Crystal; Symmetry; experiment; Functional; Enthalpy of formation [eV/atom]
K3TbCl6; P21/c; -; r2SCAN+rVV10; -2.50
PtAu2; R-3m; -; r2SCAN; 0.02
K4PaNp3O12; C2/m; -; r2SCAN; -3.06
Ba2AuNpS5; Cmc21; -; r2SCAN+rVV10; -1.71
BaCrSeO6; C2; -; r2SCAN; -1.83
Au6Zn5Sn; P2/m; -; r2SCAN; -0.13
TiMo8; I4/mmm; -; r2SCAN; -0.08
Fe2NiPt4Cu; P4mm; -; r2SCAN; -0.25
La9ScIn2; P4/mmm; -; r2SCAN; -0.23
Zr4FeSi; P4/mcc; -; r2SCAN; -0.39
C4H4N4O2Zn; P21/c; -; r2SCAN+rVV10; -0.33
Cs4HgAs2; R-3m; -; r2SCAN+rVV10; -0.58
GdCoSi2; Cmcm; -; r2SCAN; -0.72
SrCaAu; I4mm; -; r2SCAN; -0.56
Y2CoNiAl4; Amm2; -; r2SCAN; -0.59
Ba2Rh3Ge; R-3m; -; r2SCAN; -0.42
TiTaAlN; P-6m2; -; r2SCAN; -1.04
RhCu6Au; P4/mmm; -; r2SCAN; -0.01
RbKSiSe2S; C2/m; -; r2SCAN+rVV10; -1.20
La2NTe; P4/nmm; -; r2SCAN+rVV10; -1.76
Sc3Te4; Cmmm; -; r2SCAN+rVV10; -1.44
SrB2Se4; P21/c; -; r2SCAN; -0.81
Ti4FeRh5; P4/mmm; -; r2SCAN; -0.69
MnAu4; C2/m; -; r2SCAN; -0.16
NaHgSb; P63mc; -; r2SCAN+rVV10; -0.34
V3PdPt12; P4/mmm; -; r2SCAN; -0.42
RaSc2F8; C2/m; -; r2SCAN; -4.22
MnGe13Si17P; Pm; -; r2SCAN; 0.02
BaMn3Ti18O38; P-1; -; r2SCAN+U; -3.18
CeSb; P4/mmm; CeSb (Fm-3m): formation enthalpy -252 kJ/mol, or -1.306 eV/atom (calorimetry); r2SCAN+rVV10; -1.10
KNa2PO3S; Cm; -; r2SCAN; -2.07
CaGeP; P4/nmm; -; r2SCAN; -0.79